Calculations on a Ge substitutional on Sn (site 2 of 3) in MgLa₂Sn₈ in Cmmm (1/24 substitution) with hybrid DFT (HSE06) yield a D(E) averaged from about 0.4 eV below to about 0.4 eV above EF of 0.438 states/eV per atom.
With DFT (r2SCAN), we obtain for Nb8ReWMo2 in C2/m (remark: doubtful: it includes the strain energy of another functional's geometry) an excess enthalpy over a mechanical mixture of Cmmm Nb₄WMo and Cmmm Nb₄ReMo of -1.081 meV per atom.
Calculations on the (110) surface of MoNiAu2 in P4mm (5.8 Å film) with DFT-PBEsol yield a workfunction of 4.9 eV.
With DFT (r2SCAN), we obtain for a neutral vacant Hg site (next to 1 S and 3 Te) in Hg₂Zn₄STe₅ in Cm (pure-element reservoirs, 36-atom supercell) a formation energy of 1.7 eV.
With GFN1-xTB (tight binding), we obtain for In₆P₄SbAs in C222 a bulk modulus B0 of 61 GPa.
With DFT-PBEsol, we obtain for Ag3PdAu2Sn8 in Pm a formation enthalpy of -0.2 eV per atom.
Calculations on a neutral Sn-on-Te antisite (3-fold site) in SnGe4Se3Te2 in Cm (30-atom cell, from the pure elements) with AM05 (remark: doubtful: it includes the strain energy of another functional's geometry) yield a formation energy of 1.3 eV.
With hybrid DFT (HSE06), we obtain for a Mo substitutional on Nb (next to 12 Nb, 1 Pd and 1 W) in Nb₆WPd in I4/mmm (1/24 substitution) a substitution energy E_sub of 0.0 eV.
Calculations on Cu substituting for Pt in PtPd6Ag in P4/mmm (1 in 4) with PET-OMat-S (machine-learned potential) yield a substitution energy E_sub of -0.2 eV.
Calculations on a neutral Ni-on-Ir antisite defect in HfIrRhNi in Pmmm (pure-element reservoirs, 32-atom supercell) with rMS-RPBEl (remark: doubtful: it includes the strain energy of another functional's geometry) yield a formation energy of 0.4 eV.
Calculations on PtTe2 in P63mc with HSE06+D3(BJ) (remark: doubtful: it includes the strain energy of another functional's geometry) yield a formation enthalpy of -0.4 eV per atom. In experiments on PtTe2 (P-3m1), the formation enthalpy is -81 kJ/mol (powder, 298.15 K, calorimetry).
Calculations on the (001) surface of CrCu8 in I4/mmm (5.4 Å film) with DFT (r2SCAN) yield a surface energy of 1.7 J/m².
Calculations on In3NAsSb in Imm2 with optPBE-vdW yield a D(E) averaged from about 0.4 eV below to about 0.4 eV above EF of 0.222 states/eV per atom.
Calculations on the (0 1 0) TiCu₃O₄ surface in Cm (5.9 Å thick) with MACE-MPA-0 (machine-learned potential) yield a surface energy of 0.4 J/m².
Calculations on a neutral vacant Se site (next to 1 Cd and 3 Mg) in Mg₂Cd₄S₃Se₃ in P3m1 (simulation box of 48 atoms) with hybrid DFT (HSE06) yield a calculated max. energy gap near EF of 1.834 eV and a calculated energy separation between the highest filled and lowest empty states of 1.834 eV.
With hybrid DFT (HSE06), we obtain for the (110) surface of thortveitite-type Sc2Ge2O7 in C2/m (15.4 Å film) an ionization potential of 8.4 eV.